Simulation summary

Compound  Space group  Case  Method  Remark  Result  experiment
NdCuGa3  I4mm, #107  -  HSE12  -  mean atomic volume 18.5 Å3/atom  volume 18.29 Å³/atom (200 K, diffraction)
Bi$_2$Ba  Cmcm  -  DFT-HSE06  -  calculated band-gap energy 0.00 eV  -
ZnHf$_4$C$_3$  P6$_3$/mmc  -  MACE-MPA-0 (machine-learned potential)  -  bulk modulus B 160 GPa  -
CoCu3  Pm-3m  spins parallel  DFT-r2SCAN  -  average DOS within approximately ±0.4 eV of the Fermi level 0.487 states/eV per atom; electron spin polarization in an energy window around E$_F$ -40.21 %; largest on-site spin moment 1.775 μ_B  -
Cu$_2$YMg  P6$_3$/mmc  at 5 GPa  DFT-r2SCAN  -  cell length a 4.429 angstrom; length of lattice vector c 8.224 angstrom; calculated density 5.713 g/cm3; average nearest-neighbor distance 2.687 angstrom; shortest Mg–neighbor distance in the first coordination shell 2.659 angstrom; longest Mg bond length in the first coordination shell 2.659 angstrom  -
Mg$_2$PbSnSe$_2$Te$_2$  P3m1  (0001) in-plane biaxial strain of -3%  TASK  -  calculated band-gap energy 1.64 eV  -
RuUB$_4$  Cmmm  uniaxial [001] strain of +3%  DFT-HSE06  -  average DOS within approximately ±0.4 eV of the Fermi level 0.323 states/eV per atom  -
Hf2CrMn3  R-3m  +2.4% biaxial strain in the (10-10) plane  DFT-PBEsol  -  average DOS within approximately ±0.2 eV of the Fermi level 1.013 states/eV per atom; electron spin polarization in an energy window around E$_F$ 32.59 %; largest on-site spin moment 1.013 μ_B; average of the two in-plane principal stresses (tension taken as positive) 6.303 GPa  -
XeC$_2$O$_4$F$_2$  C2/m  at 1.5 GPa  r2SCAN+D3(BJ)  -  mean atomic volume 15.3 Å3/atom  -
ZrCu$_2$Cs$_2$Te$_4$  P2  C222 configuration, 50% heteroatomic pairs  SG4  -  calculated band-gap energy 0.74 eV  -
SrHfTeO6  P312  -  PBE0  -  mean atomic volume 14.7 Å3/atom  -
Al$_2$In$_3$PSb$_4$  Cm  [010]–[001] shear strain: +4.5%  r2SCAN+rVV10  -  calculated minimum direct band gap 0.555 eV  -
CrTa$_3$Zr$_2$  R$\bar{3}$m  uniaxial [1$\bar{1}$00] strain of +2.4%  rMS-RPBEl  -  optical reflectivity at a wavelength of 589 nm 60.67 %; n at 589 nm 3.861; optical extinction coefficient at a wavelength of 589 nm 3.955; n at 193 nm 1.426; optical extinction coefficient at a wavelength of 193 nm 2.664  -
C$_6$H$_{16}$O$_{14}$  P$\bar{1}$  at 8 GPa  rVV10  -  harmonic mean of the directional hole effective masses 2.010 m_0  -
NiTiB  P$\bar{3}$m1  -  DFT-r2SCAN  -  calculated density 5.899 g/cm3; average nearest-neighbor distance 2.169 angstrom; cell length a 2.924 angstrom; length of lattice vector c 8.925 angstrom; ⟨d⟩ from the Ni site to its 12 NNs 2.725 angstrom  -
Bi$_3$SbSe$_2$Te$_4$  Pm  -  rev-vdW-DF2  doubtful  optical extinction coefficient at a wavelength of 589 nm 5.614  -